Within r²SCAN, a (100)-cut slab of SrCuO2 (about 9 Å thick, with Co for the outermost Cu) is found to have a density of states within about 0.2 eV of the Fermi energy of 0.249 states/eV per atom and a largest atomic spin magnetic moment of 2.038 μ_B.
Within GGA-PBEsol, LiCuAg2Cl4 (I-42m) is found to have a conduction-band effective mass of 0.32 m0.
Neutral antisite Rh on the Ga sublattice in hexagonal Mg3RhPd2Ga3 (P-62m, No. 189) (27-atom cell) was studied in HISS, where its density of states within about 0.4 eV of the Fermi energy equals 0.318 states/eV per atom.
Within HISS, the (11-20) surface of trigonal ScHfN (P3m1, No. 156) (8.0 Å film) is found to have a WF of 3.30 eV.
The (010) surface of monoclinic CdSiPAs (Cc, No. 9) (4.1 Å film) was studied in HISS, where its computed bandgap energy equals 2.03 eV.
Neutral antisite In on the Al sublattice in cubic CuInAl4O8 (F-43m, No. 216) (56-atom cell) was studied in r²SCAN, where its average displacement of first-nearest-neighbor atoms away from the defect site equals 0.218 Å and its largest host-atom relaxation distance equals 0.292 Å.
Within WC, the (311) surface of cubic IrSn2 (Fm-3m, No. 225) (5.7 Å film) (remark: doubtful: it includes the strain energy of another functional's geometry) is found to have a surface energy of 1.31 J/m².
The (110) surface of tetragonal LaYAuZn (P4mm, No. 99) (10.2 Å film) was studied in r²SCAN, where its WF equals 3.18 eV.
Substitutional Rh in fcc copper (1 in 27) was studied in GGA-PBEsol (remark: doubtful), where its energy of substitution equals -0.01 eV.
The (110) surface of orthorhombic GaAlNP (Pmc21, No. 26) (12.1 Å film) was studied in HISS, where its CBM depth below vacuum equals 3.56 eV.
In experiments on Mg0.4Cd0.6Te (alloy, F-43m), the band gap is 2.35 eV (film, 5 K). Within HSE06, the (100) surface of monoclinic ordered Mg0.4Cd0.6Te (C2, No. 5) (15.3 Å film) is found to have a computed bandgap energy of 1.76 eV.
Within r²SCAN, monoclinic Sr2RuZnO6 (C2/m, No. 12) is found to have a unit cell dimension a of 9.629 Å, a b-axis length of 5.553 Å and a lattice constant c of 5.620 Å.
Within r²SCAN, Ni on the Co site (next to 7 Si and 1 V) in rhombohedral VCo2Si3 (R3m, No. 160) (1 in 8) is found to have a density of states within about 0.4 eV of the Fermi energy of 0.360 states/eV per atom.
Within r²SCAN+D3(BJ)+SOC, a neutral vacant Sn site in monoclinic La4SnSbSe2 (P2/m, No. 10) (32-atom cell, from the pure elements) (remark: doubtful: it includes the strain energy of another functional's geometry) is found to have an energy of formation of 2.90 eV.
cubic YRhTe (F-43m, No. 216) was studied in AM05, where its cell volume per atom equals 22.2 Å³/atom.
Within PET-OMat-S (machine-learned potential), a neutral Se vacancy in a sheet of InSbSeTe2 (35-atom cell, from the pure elements) is found to have an energy of formation of 1.41 eV.